Simulation summary

Compound  Space group  System  Method  Calculated E_gap [eV]  expt.
LaRu2Sb2  Fmmm  -  HSE06  0.00  -
cubic Zr2C(001) slab  -  7.0 Å thick film  HSE06  0.00  -
VCo3Ga2(110) slab  P4/mmm  11.4 Å thick film  HSE06  0.00  -
NpO2(110) slab  Fm-3m  5.6 Å thick film  HISS  4.06  NpO2 (Fm-3m): band gap = 2.85 eV (film, 295 K, optical absorption)